First-principles data

HSE06 run on tetragonal Cl4KTl in I41/a, #88, (100) plane strained biaxially by +3% finished: lattice parameter c = 16.18 Å, D_calc = 3.200 g/cm³, mean nearest-neighbour (NN) spacing = 2.583 Å, shortest Cl–neighbor distance in the first coordination shell = 2.446 Å, largest Cl–ligand distance in the first coordination shell = 2.448 Å, strain perpendicular to the (100) plane = -2.657 % [measured: unstrained Cl4KTl (I41/a): a = 6.892, c = 15.327 Å (diffraction)]
PBEsol run on tetragonal IrNi in I41/amd, #141 finished: V/N = 12.2 Å³ per atom
r2SCAN run on tetragonal In5LaMn in P4/mmm, #123, (100) plane strained biaxially by -0.5% (remark: doubtful) finished: mean in-plane stress (negative in compression) = -0.633 GPa
PBEsol run on rhombohedral F6MoNi in R-3, #148 finished: total magnetic moment per atom = 0.00 μ_B/atom
SOGGA run on hexagonal B2CeCo3 in P6/mmm, #191 finished: formation enthalpy = -0.56 eV/atom
PET-OMat-S (machine-learned potential) run on hexagonal LaPt in P63/mmc, #194 finished: bulk modulus B_0 = 81 GPa
r2SCAN run on tetragonal Fe2Ga4Sc in I4/mmm, #139 (remark: doubtful: it includes the strain energy of another functional's geometry) finished: formation enthalpy = -0.28 eV/atom
r2SCAN run on Ag2CrO3 in Pnna finished: largest local magnetic moment (spin contribution) = 2.710 μB
MACE-MPA-0 (machine-learned potential) run on LaCe2Sn3Bi6 in C2/m finished: V/N = 29.6 Å³ per atom
MS-B86bl run on orthorhombic Fe3Mn3NiPd in Cmcm, #63, pressure: 4.5 GPa finished: theoretical energy band gap = 0.00 eV
MACE-MPA-0 (machine-learned potential) run on orthorhombic Co6NiTi5 in Immm, #71 finished: G_VRH = 61.66 GPa, Young's modulus (Voigt–Reuss–Hill average) = 165.0 GPa, ν (Hill average) = 0.338, polycrystalline P-wave velocity = 5.955 km s⁻¹, polycrystalline transverse sound velocity = 2.944 km s⁻¹, Θ_D (elastic) = 422.0 K
HSE06 run on SnSe in P63mc (remark: doubtful: it includes the strain energy of another functional's geometry) finished: formation enthalpy = -0.28 eV/atom [measured: SnSe (Pnma): formation enthalpy -88.7 kJ/mol (298.15 K)]